DFT results

| Crystal | Symmetry | System | Theory | Remark | Result | observed |
|---|---|---|---|---|---|---|
| Pb2FeGe2O7 | P-42_1m, No. 113 | - | PBE+U | - | lattice constant a 8.468 Å; lattice constant c 5.449 Å | - |
| WMoCo6 | P-6m2 | +1.5% uniaxial strain along [11-20] | PBE | - | lattice constant a 5.104 Å; lattice constant c 4.074 Å; density 11.33 g/cm³; mean distance to the nearest neighbour 2.497 Å; shortest distance from Co to its first shell of neighbours 2.476 Å; longest distance from Co to its first shell of neighbours 2.674 Å | - |
| ScSbSTe2 | R3m, No. 160 | - | PBE+D3(BJ) | - | volume 26.5 Å³/atom | - |
| Si | - | - | PBEsol | - | volume 20.1 Å³/atom | volume = 20.02 Å³/atom (298 K, diffraction) |
| Ga6SeS5 | Cm, No. 8 | - | SevenNet-l3i5+D3(BJ) (machine-learned potential) | - | formation energy -0.70 eV/atom | - |
| ordered Ta0.5Nb0.5C | P-3m1, No. 164 | keeping the TaMoC2 lattice | PBE | - | density of states within about 0.2 eV of the Fermi level 0.683 states/eV per atom; mean Fermi velocity 3.594 10⁵ m/s | - |
| Ge3Si2C | Cm, No. 8 | - | PET-OMAD-S (machine-learned potential) | - | elastic Debye temperature 405.0 K | - |
| ZrO2 | P4_2/nmc, No. 137 | - | PBEsol | - | calculated smallest direct gap 4.062 eV | ZrO2 (tetragonal, P42/nmc): smallest direct gap = 5.87 eV (film, nanostructure, 5 nm layers in Al2O3 nanolaminate, Al2O3 absorption subtracted, optical transmission and reflection) |
| ordered LiTa0.5Nb0.5O3 | C2, No. 5 | - | PBEsol | doubtful: it includes the strain energy of another functional's geometry | formation energy -2.73 eV/atom | - |
| rock-salt PbSe | Fm-3m | at 2 GPa | r2SCAN | - | volume 28.4 Å³/atom | PbSe (Fm-3m) at ambient pressure: volume = 28.67 Å³/atom (298 K, diffraction) |
| Li2PbNBi | P4mm, No. 99 | - | PBE | - | density of states within about 0.2 eV of the Fermi level 0.111 states/eV per atom | - |
| Sc4GeAlC2 | P-6m2, No. 187 | - | PBEsol | - | density of states within about 0.2 eV of the Fermi level 0.453 states/eV per atom | - |
| Mn2NiAu | P4/mmm, No. 123 | - | PET-OMat-S (machine-learned potential) | - | bulk modulus 150 GPa | - |
| Li2ScAlO4 | P-3m1, No. 164 | - | r2SCAN | - | lowest optical phonon at the zone centre (negative if imaginary) -190.8 cm⁻¹ | - |
| 1:2 ordered perovskite Ba3MgNb2O9 | - | - | r2SCAN | - | lowest optical phonon at the zone centre (negative if imaginary) 99.16 cm⁻¹ | - |
| ordered MoSe1.5Te0.5 | P3m1, No. 156 | (0001)-plane biaxial strain: +1.6% | PBEsol0 | - | calculated band gap 1.60 eV | MoSe1.5Te0.5 (alloy, P63/mmc): optical gap = 1.42 eV (1 layer, photoluminescence peak) |
| PtPdSe3S | P2_1, No. 4 | +1.5% strain applied along the [010] axis | rev-vdW-DF2 | - | energy relative to the unstrained cell 1.829 meV/atom; uniaxial stress, positive in tension 1.817 GPa | - |
| ordered Ge0.125Si0.875 | Cm, No. 8 | input geometry with Cm symmetry | SevenNet-0 (machine-learned potential) | - | energy relative to the P1 structure 0.00 meV/atom | - |
| In2O3 | P-3m1 | - | r2SCAN+D4 | - | formation energy -1.74 eV/atom | In2O3 (Ia-3): formation enthalpy = -927.4 kJ/mol, or -1.922 eV/atom (298 K) |
| orthorhombic MnAl6 | - | - | PBEsol | - | density 3.424 g/cm³; mean distance to the nearest neighbour 2.484 Å; lattice constant a 7.478 Å; lattice constant b 6.411 Å; lattice constant c 8.775 Å; mean distance from the Mn site to its 10 nearest neighbours 2.533 Å | density = 3.3065 g/cm³ (single crystal, contains slight Zn, Zn0.03Mn0.96Al6, X-ray density), a = 7.552, b = 6.498, c = 8.87 Å (on the paper's own axes) |
| Ru2B3 | P63/mmc | - | PBE | - | volume 9.4 Å³/atom | volume = 9.36 Å³/atom (diffraction) |
| TlCrMn2O6 | P2_1/c, No. 14 | - | r2SCAN | - | net magnetic moment 1.10 μB/atom | - |
| VS2 | - | sheet | PBEsol | - | density of states within about 0.2 eV of the Fermi level 0.774 states/eV per atom | - |
| YMn6Sn6 | P6/mmm | - | optB88-vdW | - | largest spin moment on one atom 2.181 μB | ordered moment = 1.95 μB (single crystal, for Mn, 1.5 K, single-crystal neutron diffraction) |